With DFT (PBEsol), we obtain for monoclinic ScWN<sub>3</sub> [P2<sub>1</sub>/m, #11] a computed E<sub>g</sub>^dir of 1.638 eV.
Calculations on monoclinic Cs<sub>2</sub>SrZn<sub>2</sub>Se<sub>4</sub> [C2/m, #12] with HSE12s yield a computed E<sub>g</sub>^dir of 2.837 eV.
With r2SCAN meta-GGA, we obtain for the (100) surface of GaAl4As4Sb [I-4m2] (8.2 Å film) a computed E<sub>g</sub>^dir of 1.493 eV.
Calculations on a (010)-oriented surface of monoclinic BaPbHgO<sub>2</sub>Br<sub>2</sub> [Cm, #8] (6.2 Å thin film) with HSE06 hybrid DFT yield a computed E<sub>g</sub>^dir of 3.840 eV.
Calculations on monoclinic ordered In<sub>0.8</sub>Al<sub>0.2</sub>P<sub>0.4</sub>Sb<sub>0.6</sub> [Cm, #8] with HISS yield a computed E<sub>g</sub>^dir of 0.879 eV.
Calculations on Pb3S2Se [P21/m] with HSE12s yield a computed E<sub>g</sub>^dir of 0.786 eV.
With HSEsol, we obtain for a (100)-oriented surface of orthorhombic MgNiO<sub>3</sub> [Pnma, #62] (5.1 Å thin film) a computed E<sub>g</sub>^dir of 1.537 eV.
Calculations on orthorhombic TiSiC<sub>2</sub> [Pmc2<sub>1</sub>, #26] with HSE06 hybrid DFT yield a computed E<sub>g</sub>^dir of 1.528 eV.
With HSEsol, we obtain for a (10-10)-oriented surface of trigonal MgZn<sub>2</sub>F<sub>6</sub> [P-31m, #162] (17.7 Å thin film) a computed E<sub>g</sub>^dir of 6.771 eV.
With optPBE-vdW, we obtain for a two-dimensional crystal of monoclinic SnTeS<sub>4</sub> [P2/m, #10] (1 monolayer) a computed E<sub>g</sub>^dir of 1.175 eV.
With HSE06 hybrid DFT, we obtain for MgB4 [Pnma] a computed E<sub>g</sub>^dir of 1.149 eV.
With sX-LDA, we obtain for orthorhombic HfGeO<sub>4</sub> [P2<sub>1</sub>2<sub>1</sub>2, #18] a computed E<sub>g</sub>^dir of 4.862 eV.
Calculations on cubic Ca<sub>6</sub>Sn<sub>2</sub>O [Fm-3m, #225] with HSE06 hybrid DFT yield a computed E<sub>g</sub>^dir of 0.800 eV.
With HSEsol, we obtain for a (010)-oriented surface of monoclinic ordered PbS<sub>0.2</sub>Se<sub>0.4</sub>Te<sub>0.4</sub> [C2/m, #12] (6.6 Å thin film) a computed E<sub>g</sub>^dir of 0.274 eV.
With HSE06 hybrid DFT, we obtain for monoclinic ordered CdS<sub>0.4</sub>Se<sub>0.2</sub>Te<sub>0.4</sub> [Cm, #8] a computed E<sub>g</sub>^dir of 1.305 eV.
With HSE06 hybrid DFT, we obtain for a (100)-oriented surface of monoclinic Pb<sub>4</sub>CdTe<sub>5</sub> [C2/m, #12] (15.4 Å thin film) a computed E<sub>g</sub>^dir of 1.090 eV.
With DFT (PBEsol), we obtain for a (001)-oriented slab of ordered Cd<sub>0.5</sub>Hg<sub>0.5</sub>Te (approximately 12 Å thick, indexed in the ordered unit cell, with S on the outermost Te sites) a computed E<sub>g</sub>^dir of 0.535 eV.
Calculations on a two-dimensional crystal of monoclinic GaS [C2/m, #12] (number of layers: 2) with HSE06+D3(BJ) yield a computed E<sub>g</sub>^dir of 3.080 eV and a hole conductivity effective mass (directional harmonic mean) of 1.842 mₑ. When bulk GaS (P63/mmc) is measured, the smallest direct gap is 3.05 eV.
Calculations on ScTlGeBr6 [P312] with HISS+SOC yield a computed E<sub>g</sub>^dir of 4.074 eV.
Calculations on a (100)-oriented surface of monoclinic Ba<sub>2</sub>SrB<sub>2</sub>O<sub>6</sub> [C2/m, #12] (8.5 Å thin film) with HISS+SOC yield a computed E<sub>g</sub>^dir of 4.777 eV.
With HSE06 hybrid DFT, we obtain for a (001) film of ZnWO4 (about 8 Å thick ({101} on the underlying tetragonal axes)) a computed E<sub>g</sub>^dir of 3.607 eV.
With r2SCAN meta-GGA, we obtain for a (001)-oriented surface of rock salt SrS [Fm-3m, #225] (14.9 Å thin film) a computed E<sub>g</sub>^dir of 2.917 eV. As measured, bulk SrS (NaCl structure, Fm-3m) has a smallest direct gap of 4.83 eV (2 K, at X).
With GW (G0W0@r2SCAN), we obtain for a (11-20)-oriented surface of trigonal GaBN<sub>2</sub> [P3m1, #156] (7.2 Å thin film) a computed E<sub>g</sub>^dir of 4.048 eV.
Calculations on a (010)-oriented surface of monoclinic MgSnPAs [Cc, #9] (12.7 Å thin film) with optPBE-vdW yield a computed E<sub>g</sub>^dir of 1.203 eV.